DFT results

Compound & Space group & Case & Theory & Remark & Result & observed \\
\hline
rhombohedral ordered NiGe$_{0.25}$Si$_{0.75}$ & R3 & biaxial ε$_∥$ = -2.4%, (0001) plane & GGA-PBEsol & - & average volume per atom 11.3 Å3/atom & - \\
willemite-II N$_4$Si$_3$ & - & biaxial ε$_∥$ = +3%, (001) plane & HSE06@PBE & - & computed band gap 5.23 eV & unstrained N4Si3 (amorphous): band gap = 5.0 eV (approximate value) \\
rhombohedral ordered Hg$_{0.2}$Mg$_{0.8}$S & R3m & - & GGA-PBEsol & - & calculated density 3.292 g/cc; average nearest-neighbour interatomic distance 2.456 Å; cell length a 4.044 Å; lattice parameter c 48.95 Å; average distance from the Mg site to its 4 nearest neighbors 2.453 Å & - \\
orthorhombic Al$_3$AsP$_3$Sb & Pmm2 & - & revPBE & - & density of electronic states g(E) within roughly 0.2 eV on either side of the Fermi level 0.210 states/eV per atom & - \\
monoclinic F$_5$KMnRb & C2/m & - & r²SCAN & - & magnetic moment 0.50 μB/atom & - \\
tetragonal Co$_2$Pd & P4/mmm & - & WC & doubtful: it includes the strain energy of another functional's geometry & formation energy 0.89 eV atom⁻¹ & - \\
Si3C & R3m & -1.5% uniaxial strain along [1-100] & Tersoff (force field) & - & ΔE vs. the undeformed cell 1.568 meV per atom; uniaxial stress (tension positive) -2.326 GPa & - \\
cubic O$_4$SiZr & F$\bar{4}$3m & - & MS2 & - & average volume per atom 23.4 Å3/atom & O4SiZr (I41/amd): volume = 10.94 Å³/atom (diffraction) \\
wurtzite BP & - & - & WC & - & computed band gap 0.90 eV & BP (adamantine, F-43m): band gap = 2.0 eV (300 K) \\
hexagonal As$_4$Ge$_3$ & P6$_3$/m & - & GGA-PBE & doubtful & density of electronic states g(E) within roughly 0.4 eV on either side of the Fermi level 0.252 states/eV per atom & - \\
ScLaBiFeO6 & R3 & -0.75% uniaxial strain along [0001] & SevenNet-l3i5 (machine-learned potential) & not the ground state & ΔE vs. the undeformed cell 0.237 meV per atom; uniaxial stress (tension positive) -0.767 GPa & - \\
monoclinic Ge$_5$Mo$_3$Ti$_3$ & Cm & - & rSCAN & - & computed band gap 0.00 eV & - \\
TiNbMo2 & Fm-3m & - & r²SCAN & - & average volume per atom 16.2 Å3/atom & - \\
cubic O$_3$PbRu & Pm$\bar{3}$m & - & SevenNet-0 (machine-learned potential) & - & longitudinal acoustic velocity (polycrystalline average) 4.588 km/s; isotropic aggregate V$_S$ 1.447 km/s; Θ$_D$ (elastic) 209.6 K & - \\
orthorhombic ordered Zr$_{0.25}$Ti$_{0.75}$O$_2$ & C222 & [001] axis strained by +2%, remaining dimensions unchanged & GGA-PBE & doubtful & reciprocal of the direction-averaged inverse hole effective mass 2.665 m_0 & - \\
BiSbTe$_3$ & - & free-standing 2D crystal & GGA-PBE & - & electron affinity (EA) 4.43 eV & - \\
cinnabar-type HgTe & - & - & MACE-MPA-0 (machine-learned potential) & without LO-TO splitting & top zone-centre optical mode 166 1/cm & HgTe (zinc blende, F-43m): highest zone-centre phonon = 116 cm⁻¹ (film, 1.5 K, resonant Raman scattering) \\
ZrHfO4 & P4/mmm & at 15 GPa & GGA-PBEsol & - & average volume per atom 10.2 Å3/atom & - \\
orthorhombic Cl$_4$CuIn & Cmmm & under 6 GPa pressure & GGA-PBEsol & - & length of lattice vector b 8.302 Å; lattice parameter c 3.647 Å; calculated density 4.423 g/cc; average nearest-neighbour interatomic distance 2.398 Å; average distance from the In site to its 6 nearest neighbors 2.497 Å & - \\
simple cubic Sb & - & under 8 GPa pressure & LDA & - & mean Fermi velocity ⟨v$_F$⟩ 16.88 10⁵ m/s & - \\
hexagonal LiSnSr & P6$_3$/mmc & biaxial ε$_∥$ = +1.5%, (0001) plane & TPSS & - & ΔE vs. the undeformed cell 3.091 meV per atom; mean in-plane stress (negative in compression) 1.165 GPa & - \\
Pb2HfTiO6 & P4/mmm & - & r²SCAN & doubtful: it includes the strain energy of another functional's geometry & formation energy -2.70 eV atom⁻¹ & - \\
tetragonal Ba$_4$O$_{12}$Sn$_2$TiZr & I4/mmm & biaxial ε$_∥$ = +2%, (100) plane & revPBE & - & computed minimum direct band gap 1.907 eV & - \\
monoclinic Ge$_2$NbReSi$_2$ & Cm & biaxial ε$_∥$ = -1%, (001) plane & GGA-PBEsol & - & maximum first-shell Ge–neighbour separation r$_{max}$ 2.713 Å; (001) out-of-plane strain 0.603 % & - \\